Calculated properties

AlAs (aluminum arsenide), +0.8% biaxial strain parallel to (111) by GGA-PBEsol (remark: without LO-TO splitting) => highest optical phonon frequency at Γ 351 1/cm [observed: unstrained AlAs (zinc blende, F-43m): highest zone-centre phonon 363 cm⁻¹ (Raman)]
ScAl3N4 (P3m1), on the lattice of GaAl3N4 by r2SCAN meta-GGA => computed E_g (direct) 3.377 eV
intermetallic Ti2TaRu3 (P4/mmm) by r2SCAN meta-GGA => c44 95.42 GPa, Drude ħω_p (rms average over x, y and z) 4.086 eV, basal-plane Drude plasma energy ħω_p 4.340 eV, c-axis unscreened plasma energy 3.523 eV, bulk resistivity × MFP, directional mean 15.78 10⁻¹⁶ Ω m², in-plane ρ_0 × λ (⊥ c) 14.18 10⁻¹⁶ Ω m²
CaGaSiH (P3m1), -3% biaxial strain parallel to (0001) by GGA-PBEsol => lowest q = 0 optical phonon frequency ν_opt (minus sign if imaginary) 169.9 1/cm
half-Heusler HfNiSi by DFT-LDA => c44 97.84 GPa, Hill-averaged Poisson ratio 0.266, polycrystalline longitudinal sound velocity 5.678 km s⁻¹, v_t (polycrystal) 3.208 km s⁻¹, θ_D from elastic constants 428.1 K
VZrCSi (P4/mmm), keeping the HfZrCSi lattice by r2SCAN meta-GGA => N(E) within ~0.2 eV of E_F 0.620 states/eV per atom, Fermi-surface average of v_F 2.612 10⁵ m/s, spin polarization near the Fermi level 64.71 %, largest atomic spin magnetic moment 0.925 Bohr magnetons
intermetallic MoAl3 (Pm-3m) by GGA-PBEsol => volume 14.9 Å^3/atom [observed: MoAl3 (Cm): volume 15.11 Å³/atom (diffraction)]
AlBNP (R3m), shear strain of +1.5% between the [1-100] and [0001] directions by PBEsol on HSE06 bands+SOC => directionally averaged electron mobility at 300 K 558.7 cm² V⁻¹ s⁻¹
SnSi3 (tin silicide) (P3m1) by PET-OMAD-S (machine-learned potential) => Voigt–Reuss–Hill shear modulus 36.14 GPa, Young's modulus E in the Hill approximation 92.46 GPa, c11 119.5 GPa, c12 47.23 GPa, c13 37.60 GPa, c33 145.4 GPa
intermetallic W3Ni (Pm-3m) by MACE-MPA-0 (machine-learned potential) => lowest q = 0 optical phonon frequency ν_opt (minus sign if imaginary) 96.00 1/cm
intermetallic Al2Sn (Fm-3m) by MACE-MPA-0 (machine-learned potential) (remark: doubtful: the cell is unstable against strain in DFT) => c11 26.44 GPa, c12 49.44 GPa, c44 -22.20 GPa
AuAg2Sb (gold silver antimonide) (P-3m1) by PET-MAD-S 1.6 (machine-learned potential) => Voigt–Reuss–Hill shear modulus 9.20 GPa, Young's modulus E in the Hill approximation 26.64 GPa, c11 94.96 GPa, c12 80.90 GPa, c13 73.72 GPa, c33 118.5 GPa
TiSi2C3 (I-4m2), -1% biaxial strain parallel to (001) by GGA-PBEsol => a 3.112 Å, c 13.69 Å, mass density 3.508 g/cm³, average nearest-neighbor distance 1.907 Å, shortest bond length from C to its first coordination sphere 1.882 Å, maximum distance from C to its first-shell neighbors 2.007 Å
wurtzite AlN (P63mc), at 4 GPa by GGA-PBE (remark: without LO-TO splitting) => highest optical phonon frequency at Γ 724 1/cm [observed: AlN (F-43m): highest zone-centre phonon 646 cm⁻¹ (film, infrared spectroscopic ellipsometry)]
TiNb2N3 (titanium niobium nitride) (P-6m2) by GGA-PBEsol (remark: doubtful) => phonon resistivity ρ_ph perpendicular to c at T = 300 K 24.47 μΩ·cm, ρ_c (phonon-limited, 300 K) 114.0 μΩ·cm, λ 0.265, electron mean free path at 300 K 7.545 nm
Hf2NbC2N (P3m1), keeping the Hf2ZrC2N lattice by r2SCAN meta-GGA => bulk resistivity × MFP, c direction 31.07 10⁻¹⁶ Ω m²
tetragonal PbTiO3 by GGA-PBEsol => a 3.861 Å, mass density 7.919 g/cm³, average nearest-neighbor distance 1.991 Å, shortest bond length from Ti to its first coordination sphere 1.763 Å, maximum distance from Ti to its first-shell neighbors 1.967 Å [observed: a = 3.902, c = 4.147 Å (tetragonal), density 7.999 g/cm³ (tetragonal, single crystal)]
Pt2Si (platinum silicide) (I4/mmm), under 8 GPa by GGA-PBEsol => phonon resistivity ρ_ph perpendicular to c at T = 300 K 4.319 μΩ·cm, ρ_c (phonon-limited, 300 K) 3.265 μΩ·cm, λ 0.262, electron mean free path at 300 K 39.41 nm [observed: Pt2Si (I4/mmm): resistivity 35.2 μΩ cm (film, 295 K, four-point probe)]
Mg2ZnTe3 (magnesium zinc telluride) (I-4m2) by GGA-PBEsol => direction-averaged hole mass m_h (harmonic mean) 0.326 mₑ, Voigt–Reuss–Hill shear modulus 14.41 GPa, Young's modulus E in the Hill approximation 38.63 GPa, c11 64.57 GPa, c12 21.68 GPa
BeZnS2 (beryllium zinc sulfide) (P3m1) by rSCAN (remark: without LO-TO splitting) => highest optical phonon frequency at Γ 563 1/cm
Rb2SiF6 (Fm-3m) by r2SCAN meta-GGA => mass density 3.525 g/cm³, average nearest-neighbor distance 1.989 Å, a 8.386 Å, mean bond length between the Si site and its 6 nearest neighbours 1.702 Å [observed: density 3.3383 g/cm³ (293 K), a = 8.47 Å (J1_1 (K2PtCl6 type), diffraction)]
B2 ScRu (Pm-3m) by PET-MAD-S 1.6 (machine-learned potential) => Voigt–Reuss–Hill shear modulus 54.61 GPa, Young's modulus E in the Hill approximation 143.5 GPa, c11 235.4 GPa, c12 75.22 GPa, c44 42.08 GPa, Hill-averaged Poisson ratio 0.314 [observed: Young's modulus 155 GPa (B2)]
ZnCd3S4 (P-43m) by PET-OMAD-S (machine-learned potential) => v_t (polycrystal) 2.114 km s⁻¹, θ_D from elastic constants 247.9 K
Heusler TiCu2In (Fm-3m) by r2SCAN meta-GGA => N(E) within ~0.2 eV of E_F 0.447 states/eV per atom, Fermi-surface average of v_F 4.783 10⁵ m/s